Computed values

FeNiSi2(001) surface (No. 4) / DFT-r2SCAN / surface energy γ: 1.83 J/m^2
TiPdPb (F-43m), temperature: 300 / DFT-r2SCAN / largest eigenvalue of κ_lat (r2SCAN, phonon BTE, T = 300 K): 9.07 W/mK / directionally averaged lattice thermal conductivity κl at 300 K for a monoisotopic composition (Peierls–Boltzmann equation, r2SCAN): 9.24 W/mK / four-phonon scattering fraction for heat-carrying modes at 300 K from the Boltzmann transport equation with r2SCAN: 10.1 % / mean free path above which phonons carry half of the heat at 300 K (Boltzmann transport, r²SCAN): 131.5 nm / phononic thermal conductivity κph parallel to the crystallographic a axis at 300 K from the BTE at the r2SCAN level: 9.07 W/mK / lattice thermal conductivity along the b axis at 300 K (BTE, r2SCAN): 9.07 W/mK
NiPtO3(11-20) surface (No. 161) / DFT-r2SCAN / ionisation energy: 6.35 eV
BaIr2Be2 (No. 70) / DFT-r2SCAN / heat of formation: -0.36 eV per atom
alpha-Hg2MoO4 / r2SCAN+rVV10 / bulk modulus B0: 68 GPa
Ga2SeS (R3m) / DFT-r2SCAN / bulk modulus B0: 24 GPa
CuAu-I ordered In0.5Ga0.5As(110) surface (No. 115) / r2SCAN+rVV10 / surface energy γ: 0.91 J/m^2
BaCa2Ge3O9 (No. 2) / DFT-r2SCAN / heat of formation: -2.53 eV per atom
Ti2V2W2Zn (No. 139) / phonons alone in r2SCAN, at 300 K / r2SCAN electron mean free path at 300 K: 2.3 nm
hexagonal MnCoSi(10-13) surface / DFT-r2SCAN / surface energy γ: 1.67 J/m^2
Co5Ir(11-21) surface (No. 189) / DFT-r2SCAN / surface energy γ: 2.48 J/m^2
vasilite (Pd16S7), (111) face / DFT-r2SCAN / surface energy γ: 1.07 J/m^2
CaMn(CO3)2 (No. 147) / r2SCAN+U, with HSE06's ε∞ / highest Γ-point phonon frequency including LO–TO splitting: 1572 cm⁻¹ / 1/ε∞ − 1/ε_0: 0.235
SrAl2O(BO3)2 (No. 155) / DFT-r2SCAN / volume per atom: 13.9 Å³ per atom; vs experiment: volume = 13.84 Å³/atom (diffraction)
CaY3O2N2 (No. 156) / DFT-r2SCAN / G-modulus: 12 GPa / elastic modulus (E): 34 GPa
Zn3Si2P4Te (No. 5) / r2SCANh, of the electrons alone, at long wavelengths / n: 3.014 / optical anisotropy Δn: 0.013
BeSiP2 (No. 33) / r2SCAN, of the electrons alone, at long wavelengths / optical anisotropy Δn: 0.078 / n: 2.951
Na2CdBr4 (No. 65) / DD-r2SCANH with spin-orbit coupling / calculated VBM–CBM gap: 5.86 eV
KPo4Te3 (No. 221) / DFT-PBEsol / bulk modulus B0: 46 GPa
Ca2Au5Zn5 (No. 47) / Ziman's formula (on r2SCAN's electron-phonon coupling, with PBEsol's spin-orbit correction) / r2SCAN phonon-limited temperature coefficient of resistivity α at 300 K with any correction for spin-orbit coupling: 0.343 % per K
CaMgSn3O8 (No. 186) / DFT-r2SCAN / G-modulus: 53 GPa / elastic modulus (E): 138 GPa
Si3As4 (I-42m), temperature: 300 / r2SCAN+rVV10 / κph ∥ c (300 K, BTE, r2SCAN): 19.50 W/mK
MgHgSn2P4 (No. 82) / AMSET without the carriers' screening of phonons (r2SCAN's bands fitted to HSE06's, with spin-orbit coupling) / fraction of electron scattering due to polar phonons in the pure crystal at 600 K: 95 % / ratio of the maximum n-type power factor along the best axis to the worst-axis power factor at the same carrier concentration (AMSET, 600 K): 1.3 / (S²σ)_max along the best-performing axis (n-type, T = 600 K, AMSET): 8.4 μW/(cm K²) / AMSET n-type conductivity at 600 K for n = 10¹⁹ cm⁻³: 428 S/cm / AMSET carrier mobility at an n-type doping level of 10¹⁹ cm⁻³ and T = 600 K: 267 cm2/V·s
Ag3NSeO3 (R3c), (0001) surface / DFT-r2SCAN (remark: may be polar) / surface energy γ: 0.63 J/m^2